| crystal | space group | system | method | result | experiment |
|---|---|---|---|---|---|
| LiPO2F2 | C2/m | gap: G0W0 | the Bethe-Salpeter equation (on r²SCAN's bands) | lowest singlet exciton binding energy from the Bethe–Salpeter equation 2.298 eV; E(first bright exciton) − E(S_1) 102 meV; energy of the first non-dark singlet exciton relative to the lowest singlet 102 meV; first bright exciton's total oscillator strength 0.42 per nm³; first bright exciton's oscillator strength in its most strongly absorbed polarisation 1.2 per nm³; singlet–triplet energy gap ΔE_ST 407.8 meV | - |
| Cs2LaAcO4 | P-3m1 | - | DFT-r2SCAN | optical permittivity ε_opt 3.78; lowest optic-mode frequency ω_opt,min 29 1/cm; maximum vibrational wavenumber 437 1/cm | - |
| Ti₆CoPb₂ | P6̄2m, no. 189 | - | DFT-r2SCAN | net spin moment 0.00 μB/atom | - |
| Li₃WO₃N | P6₃mc, no. 186 | - | DFT-r2SCAN | energy relative to competing phases 4 meV/atom | - |
| alpha-Bi2O3 | P21/c | - | DD-RSH-CAM with spin-orbit coupling | computed band-gap energy 3.47 eV | band gap 2.85 eV (α, monoclinic) |
| NaPF6 | P312 | - | DFT-r2SCAN | ΔE_f -2.96 eV/atom | - |
| tetragonal YOF | P4/nmm | - | DFT-HSE06 | computed smallest direct band-gap energy E_g,dir 6.88 eV | YOF (R-3m): band gap 7.2 eV (powder) |
| Ca₂C | P4/mmm, no. 123 | - | isotropic Eliashberg theory in r²SCAN | r2SCAN-based critical temperature within the isotropic Migdal–Eliashberg formalism 0.0 K | - |
| Ni₂SbTe₂ | R3̄m, no. 166 | - | r²SCAN+rVV10 | ΔE_f -0.10 eV/atom | - |
| ScZrCN | P4/mmm, no. 123 | - | DFT-r2SCAN | electrical resistivity of a square nanowire 8 nm wide at 300 K (r2SCAN) 44.1 μΩ·cm | - |
| AgNbCl6 | C2 | start: r²SCAN | G0W0 from r²SCAN | minimum over k of E_c(k) − E_v(k) in r2SCAN-based G0W0 2.58 eV; ΔE_g (direct minus fundamental, G0W0 from r²SCAN) 0.06 eV | - |
| Cs₃V₅O₁₄ | P31m, no. 157 | - | DFT-PBEsol | calculated density 3.60 g cm⁻³ | - |
| Ra₄BiS₅ | I4/m, no. 87 | - | DFT-r2SCAN | cell volume per atom 34.0 Å³ per atom | - |
| LiCaAlSb₂ | P3m1, no. 156 | temperature: 300, grain: 50 | Boltzmann equation in PET-MAD, on a structure that the potential relaxed and DFT didn't | proportion of lattice thermal conductivity due to interband phonon tunnelling at 300 K (Boltzmann transport, machine-learned interatomic potential) 1 %; relative weight of the four-phonon channel in the scattering of phonons that carry heat, from MLIP-based Boltzmann transport at 300 K 9 %; phonon mean-free-path at a normalised accumulated thermal conductivity of 0.5 at 300 K (Peierls–Boltzmann equation, ML interatomic potential) 40.2 nm; mean phonon thermal conductivity κ_ph at 300 K and 50 nm grain size from the Boltzmann transport equation with a machine-learned interatomic potential 2.86 W/(m·K) | - |
| cesium tungstate | I4̄2d, no. 122 | - | DFT-r2SCAN | ΔE_f -2.30 eV/atom | - |
| LiCaN | P4/nmm | - | DFT-HSE06 | computed band-gap energy 2.44 eV | - |